Simulation summary

Q: What does r2SCAN meta-GGA give for triclinic stannic pyrophosphate in P-1, #2?
A: The mean atomic volume is 14 Å3/atom.
When SnP2O7 (Pa-3) is measured, the volume is 14.04 Å³/atom (diffraction).

Task: estimate the r2SCAN and r2SCAN+rVV10 result for ZrS2 in P63mc (remark: signs depend on the cell's orientation).
Answer: ionic contribution to the Pockels coefficient r33 -0.02 pm/V, ionic contribution to the Pockels coefficient r51 -1.07 pm/V and ionic contribution to the Pockels coefficient r13 0.03 pm/V

Q: What does r2SCAN meta-GGA give for orthorhombic indium orthotantalate in Pnc2, #30 (temp. 300 K)?
A: The cubic-to-harmonic force ratio in percent at classical thermal displacements is 14, the percentage share of four-phonon interactions in the scattering of heat-conducting phonons is 3 and the percentage contribution of tunneling to thermal conductivity is 3.

Task: estimate the r2SCAN meta-GGA result for BaBi2Mo4O16 in C2/c.
Answer: Mo a-axis RMS displacement at 298 K 0.090 Å, root mean square displacement (RMSD) of Mo along the crystallographic b axis at 298 K 0.094 Å, u_rms,∥c(Mo, 298 K) 0.099 Å, O a-axis RMS displacement at 298 K 0.118 Å, root mean square displacement (RMSD) of O along the crystallographic b axis at 298 K 0.117 Å and u_rms,∥c(O, 298 K) 0.121 Å

Task: estimate the HSE06 + spin-orbit coupling result for holes in elpasolite Cs2LiYCl6 in Fm-3m.
Answer: Seebeck coefficient S at T = 300 K and doping concentration 1e+18 cm⁻³ 722 μV/K, Seebeck coefficient S at T = 300 K and doping concentration 1e+19 cm⁻³ 524 μV/K, Seebeck coefficient S at T = 300 K and doping concentration 1e+20 cm⁻³ 328 μV/K and Seebeck coefficient S at T = 300 K and doping concentration 1e+21 cm⁻³ 141 μV/K

Q: What does r2SCAN meta-GGA give for monoclinic Mg3MnS4 in P2/c, #13?
A: The S a-axis RMS displacement at 298 K is 0.082 Å, the root mean square displacement (RMSD) of S along the crystallographic b axis at 298 K is 0.082 Å and the u_rms,∥c(S, 298 K) is 0.082 Å.

Task: estimate the r2SCAN+rVV10 result for rhombohedral platinum disulphide in R-3m, #166 (temp. 300 K).
Answer: median vg (heat carriers, highest-κ direction) 2.7 km s⁻¹ and median lifetime of heat-carrying phonons along the direction of highest thermal conductivity 52 ps

Q: What does HSE06 + spin-orbit coupling give for electrons in the conduction band of tetragonal CuMg2GaS4 in I-42m, #121?
A: The max. power factor/τ (Seebeck magnitude ≥ 100 μV/K, T = 600 K) is 5.4 ×10¹⁰ W/(m K² s) and the max. power factor/τ (Seebeck magnitude ≥ 100 μV/K, T = 900 K) is 11 ×10¹⁰ W/(m K² s).

Q: What does r2SCAN+U give for rhombohedral Zn2Al3CrO8 in R-3m, #166?
A: The energy above the hull (EAH) is 2 meV atom⁻¹ and the theoretical density is 4.82 g/cm³.

Q: What does r2SCAN+U give for NiAlCrO4 in P4122 (at 600 K)?
A: The median mean free path of heat carriers is 85 nm, the median phonon group velocity (heat-carrying modes) is 4.4 km s⁻¹ and the median τph (heat carriers) is 18 ps.

Task: estimate the r2SCAN+U result for monoclinic Ca2MnInO5 in P2_1, #4.
Answer: vibrational free energy F_vib at T = 50 K 58 meV atom⁻¹, vibrational free energy F_vib at T = 100 K 57 meV atom⁻¹, vibrational free energy F_vib at T = 200 K 47 meV atom⁻¹, vibrational free energy F_vib at T = 298 K 29 meV atom⁻¹, vibrational free energy F_vib at T = 600 K -63 meV atom⁻¹ and vibrational free energy F_vib at T = 1000 K -242 meV atom⁻¹

Task: estimate the r2SCAN and r2SCAN+rVV10 result for trigonal W2MoTe6 in P3m1, #156.
Answer: static dielectric constant ε0 15